First-principles data

## GaAs
PBE+D2 results
remark: without LO-TO splitting
top optical phonon: 272 cm⁻¹
measured: highest zone-centre phonon = 269 cm⁻¹ (far-infrared ellipsometry)

## MoGeSi (space group #107), (001) biaxial strain, ε = +1.6%
SCAN results
remark: doubtful
density of states within about 0.2 eV of the Fermi level: 0.069 states/eV per atom

## Mg4Ni3 (space group #12), -4.5% biaxial strain parallel to (001), zero out-of-plane strain
PBEsol results
density of states within about 0.2 eV of the Fermi level: 0.572 states/eV per atom
energy relative to the unstrained cell: 35.10 meV/atom
mean in-plane stress, positive in tension: -8.579 GPa

## LaYCo4P4 (space group #12), collinear AFM, moments changing sign from one (110) plane to the next
PBE results
net moment: 0.0 μB per atom

## PbZnTe2 (space group #156)
PBE+D3 results
remark: without LO-TO splitting
top optical phonon: 167 cm⁻¹

## AgAuHgSiTe4 (space group #82)
PBEsol0 results
computed band gap: 0.9 eV

## TiReTe4 (space group #187), at a pressure of 4 GPa
rev-vdW-DF2 results
lattice constant a: 3.610 Å
lattice constant c: 12.95 Å
density: 8.458 g/cm³
mean distance to the nearest neighbour: 2.722 Å
mean distance from the Ti site to its 6 nearest neighbours: 2.742 Å

## Ti2NbVN4 (space group #12)
MACE-MPA-0 (machine-learned potential) results
volume: 10 Å³ per atom

## Cr2S3 (space group #148), cell parameters taken from Cr2Se3
PBEsol results
net moment: 0.0 μB per atom

## Hg3Zn2S3Se2 (space group #8)
r2SCAN results
remark: doubtful
energy of formation: -0.5 eV per atom

## Zr3Tl (space group #223)
PBEsol results
density of states within about 0.2 eV of the Fermi level: 0.960 states/eV per atom
shear modulus (Hill average): 56.57 GPa
Young's modulus (Hill average): 144.6 GPa
elastic constant C11: 212.8 GPa
elastic constant C12: 56.63 GPa
elastic constant C44: 45.49 GPa

## TiPt3S6Se2 (space group #156)
GFN1-xTB (tight binding) results
density of states within about 0.4 eV of the Fermi level: 0.633 states/eV per atom